First-principles data

We ran DFT (r2SCAN) on SnTiZrPb₃O₉ [Pm] and found that its average nearest-neighbor distance around Ti (CN = 5) is 1.958 Å and its average nearest-neighbor distance around Sn (CN = 5) is 2.049 Å.
When the (111) surface plane of pyrite-type palladium diantimonide (3.7 Å film) is calculated with DFT-PBEsol, the average nearest-neighbor distance is 2.780 Å, the distance between the top and bottom atomic planes of the slab is 1.756 Å and the shortest interatomic distance d_min is 2.780 Å.
When a sheet of Sn2GeSe6 [P-31m] (1 layer) is calculated with HSE06@PBE, the CBM depth below vacuum is 5.24 eV.
When a two-dimensional crystal of Sn₂Zr₂S₄TeSe₃ is calculated with DFT-PBEsol (remark: doubtful), the ΔE_mix vs. isostructural 2D ZrSnS₂Se₂ and 2D ZrSnS₂Te₂ is 0.001 meV/atom.
When C replacing N (CN) (next to 3 Ga and 3 In) in InAlGaN₃ [P3m1] (8.33% C) is calculated with DFT-PBEsol (remark: doubtful), the cell spin magnetic moment is 0.247 μ_B and the highest spin moment of any atom is 0.062 μ_B.
We ran PBE0@PBE on a two-dimensional crystal of Mo₂SeS₃ [Cm] (1 layer) (remark: doubtful) and found that its ionisation energy is 6.06 eV.
We ran DFT-PBEsol on the (111) surface plane of awaruite (FeNi₃) (8.2 Å film) and found that its DOS within ~0.2 eV of E_F is 0.861 states/eV per atom, its DOS spin polarization near E_F is -69.19 % and its highest spin moment of any atom is 2.966 μ_B.
When a two-dimensional crystal of Pb₄S₃O is calculated with RPBE, the ionisation energy is 3.56 eV.
We ran DFT (LDA) on the (10-10) surface plane of SnGe [P6₃/mmc] (17.8 Å film) and found that its calculated electronic band gap is 0.00 eV.
We ran DFT (LDA) on the (001) surface plane of K2NiF4-type dibarium stannate (6.6 Å film) and found that its CBM depth below vacuum is 1.47 eV.
When the (11-20) surface plane of Cd₂PI [R3m] (8.7 Å film) is calculated with PBE+D3, the CBM depth below vacuum is 3.69 eV.
We ran DFT (LDA) on As replacing Se (AsSe) (next to 3 Ti) in MoTiS₂Se₂ [P3m1] (1 in 8) (remark: doubtful: it includes the strain energy of another functional's geometry) and found that its substitution energy E_sub is 1.62 eV.
We ran HSE06@PBE on a sheet of Al8Te2Se3S3 [Cm] (2 layers) and found that its calculated min. direct gap is 1.998 eV.
When Ga substituting for Sn in CaSnF6 [R-3] (1 in 4) is calculated with rSCAN, the cell spin magnetic moment is 1 μ_B and the highest spin moment of any atom is 0.148 μ_B.
When the (10-10) surface plane of AlCrTiC [P-3m1] (12.8 Å film) is calculated with DFT-PBE (remark: doubtful), the surface energy is 2.73 J m-2.
We ran MACE-MPA-0 (machine-learned potential) on Sn₂ZnCdO₆ [R3] and found that its modulus of rigidity (Hill average) is 35.57 GPa, its E_VRH is 97.73 GPa, its elastic stiffness c11 is 248.1 GPa, its elastic stiffness c12 is 124.5 GPa, its elastic stiffness c13 is 74.91 GPa and its elastic stiffness c33 is 162.1 GPa.
We ran MACE-MPA-0+D3(BJ) (machine-learned potential) on GaInSc₂O₆ [R3] and found that its transverse acoustic velocity v_T in polycrystalline form is 3.714 km s⁻¹ and its elastic Debye temperature θ_D is 547.2 K.
We ran WC on the (001) surface of Ni3Te2 [P21/m] (15.2 Å film) and found that its E_vac − E_F is 4.45 eV.
When the (110) surface of Heusler VMn2Al [Fm-3m] (6.1 Å film) is calculated with DFT (r2SCAN) (remark: doubtful), the DOS within ~0.2 eV of E_F is 0.535 states/eV per atom, the DOS spin polarization near E_F is -31.57 % and the highest spin moment of any atom is 3.724 μ_B.
When the (110) surface plane of GeSi₃ [Cmcm] (19.0 Å film, hydrogen-capped) is calculated with DFT (r2SCAN), the distance between the slab's top and bottom atomic planes, not counting H is 16.56 Å and the d_min (non-H atoms only) is 2.344 Å.
We ran DFT-PBEsol on a neutral missing Si atom (VSi) (site 3 of 5) in Ni₂Co₂Si₇Ge [Fmm2] (24-atom cell) and found that its DOS within ~0.4 eV of E_F is 0.339 states/eV per atom.
When a neutral missing O atom (VO) in Sc₂CO [R-3m] (28-atom cell) is calculated with DFT-PBEsol, the DOS within ~0.4 eV of E_F is 0.187 states/eV per atom.
When La replacing Sr (LaSr) in Ca₅Sr [C2/m] (1 in 6) is calculated with DFT-PBE, the a-axis lattice constant is 6.841 Å, the cell length b is 11.88 Å, the unit-cell edge length c is 6.833 Å, the ⟨d_NN⟩ (dopant site, 12-fold coordination) is 3.898 Å and the relative change in volume per atom is -0.999 %.
When NbTiC [P3m1] is calculated with PET-MAD-S 1.6 (machine-learned potential), the ΔH_f is -0.73 eV/atom.
We ran LAK on Pb replacing Al (PbAl) (site 3 of 3) in Al₃InO₆ [R3] (1 in 12) (remark: doubtful: it includes the strain energy of another functional's geometry) and found that its substitution energy E_sub is 8.40 eV.
We ran DFT-PBE on VMnN [I41md] (remark: doubtful) and found that its cell volume per atom is 10.2 Å³/atom.
When the (001) surface plane of rock-salt rubidium chloride [Fm-3m] (9.8 Å film) is calculated with PBE+D3(BJ), the CBM depth below vacuum is 1.21 eV. Measurements on RbCl (Fm-3m) find an electron affinity of 0.5 eV (film, photoelectric yield with synchrotron radiation).
We ran DFT-PBEsol on the (100) surface plane of theta-aluminium oxide (22.9 Å film) and found that its CBM depth below vacuum is 2.50 eV. In the lab, Al2O3 (phase not stated) shows an electron affinity of 1.92 eV.
When AlScN₂ [Pmmn] is calculated with DFT (LDA), the cell volume per atom is 9.6 Å³/atom.
When Pd replacing Ag (PdAg) in L12 Au₃Ag (1 in 8) is calculated with PW91 (remark: doubtful: it includes the strain energy of another functional's geometry), the substitution energy E_sub is -0.12 eV.
When the (100) surface plane of GaIn₄P₅ [Imm2] (8.2 Å film) is calculated with PBEsol+D3(BJ), the calculated min. direct gap is 1.226 eV. Measurements on bulk Ga0.2In0.8P (alloy, F-43m) find a band gap of 1.54 eV (single crystal, 300 K, direct, absorption).
When Sn₂SiGeO₈ [I-4] is calculated with PBE+D3, the CBM effective mass is 0.19 m_e.